DFT results

ZnMoSe4 in P2/c, no. 13
functional: PBEsol
mean distance from the Mo site to its 6 nearest neighbours: 2.495 Å

NbRu2Al6 in Fmmm, no. 69
functional: PBEsol
volume: 14.7 Å³ per atom

CoPt in R-3m, no. 166, 10 GPa
functional: r2SCAN
density of states within about 0.2 eV of the Fermi level: 0.849 states/eV per atom
mean Fermi velocity: 4.475 10⁵ m/s
spin polarisation near the Fermi level: -63.46 %
largest spin moment on one atom: 2.006 μB
measured: CoPt (CuAuI type, P4/mmm) at ambient pressure: ordered moment 1.6 μB (for Co, ordered)

Fe6GaCd in P4/mmm, no. 123
functional: PET-OMat-S (machine-learned potential)
volume: 13.0 Å³ per atom

Hg5ZnSe5Te in P3, no. 143
functional: PET-MAD-S 1.6 (machine-learned potential)
volume: 29.3 Å³ per atom

ordered Sr0.5Ca0.5O in P-3m1, no. 164, ordered, space group P-3m1, 38% unlike pairs
functional: SCAN
remark: doubtful: it includes the strain energy of another functional's geometry
energy of formation: -3.03 eV per atom

SrCaS2O8 in R-3, no. 148, uniaxial strain ε = -0.8% along [0001]
functional: HSE06+BSE
binding energy of the lowest direct exciton: 1.144 eV
refractive index at 589 nm with excitons: 1.710

Na2HgSnCl6 in R3
functional: PBEsol
energy of formation: -1.25 eV per atom

Mg3Cd2Zn3O8 in Cm, no. 8, 12 GPa
functional: WC
volume: 12.0 Å³ per atom

IrNi3Cu4 in Cmm2, no. 35
functional: HISS
net moment: 0.38 μB per atom

CdInGaGeN4 in I-4, -3% uniaxial strain along [100]
functional: HSE06
theoretical band gap: 1.86 eV

Au2Cu3 in R-3m
functional: SevenNet-l3i5 (machine-learned potential)
volume: 14.6 Å³ per atom

half-Heusler MgCuSb, +3% equibiaxial strain in (001), other strain components zero
functional: PBEsol
remark: without LO-TO splitting
top optical phonon: 206 cm⁻¹

alpha-AgGaO2 in R-3m, +0.8% uniaxial strain along [0001]
functional: r2SCAN
volume: 12.1 Å³ per atom
measured: unstrained AgGaO2 (Pna21): volume 13.59 Å³/atom (293 K, diffraction)

Ge5Si4C in Imm2, no. 44, (001)-plane biaxial strain: +0.5%
functional: PBEsol
density of states within about 0.2 eV of the Fermi level: 0.128 states/eV per atom
energy relative to the unstrained cell: 0.450 meV/atom
mean in-plane stress, positive in tension: 0.782 GPa

Ag4In3 in I4mm
functional: BEEF-vdW
theoretical band gap: 0.00 eV

CsCaBiBr6 in P-31c, no. 163
functional: r2SCAN0
remark: doubtful: it includes the strain energy of another functional's geometry
energy relative to the P312 order: -0.004 meV/atom

Lu3Sc3P2As3Sb in Cm, no. 8
functional: r2SCAN
remark: doubtful: it includes the strain energy of another functional's geometry
energy of formation: -1.55 eV per atom

PbZrO3 in R-3, no. 148
functional: PBEsol
remark: doubtful
hole mass (harmonic mean over directions): 1.135 m_e

MnFePtNi in Imm2, no. 44
functional: LDA
net moment: 0.00 μB per atom

Sr2HfTiO6 in I4/m, +4.5% shear strain between [001] and [110]
functional: PBEsol
energy relative to the unstrained cell: 6.572 meV/atom
shear stress: 4.075 GPa

Al2GaP2As in I4mm, no. 107
functional: r2SCAN
density of states within about 0.2 eV of the Fermi level: 0.390 states/eV per atom

V2Cr3 in I4/mmm, no. 139
functional: PET-OMat-S (machine-learned potential)
lowest optical phonon at the zone centre (negative if imaginary): 127.6 cm⁻¹

YAu2Zn5 in Immm, no. 71, (001)-plane biaxial strain: -1.5%
functional: r2SCAN
volume: 17.4 Å³ per atom